Task: estimate the PBEsol+D3 result for a nanosheet of GaInSe2 (in the InGaS2 lattice) (remark: doubtful).
Answer: E_vac − E_VBM 5.52 eV

Q: What does PBEsol give for β-tridymite SiO2 (+1.6% axial strain along [0001] at fixed cross-section) (remark: without LO-TO splitting)?
A: The highest optical phonon frequency at Γ is 1216 1/cm.
Experiment gives unstrained SiO2 (rutile (stishovite), P42/mnm) a highest zone-centre phonon of 967 cm⁻¹ (Raman scattering).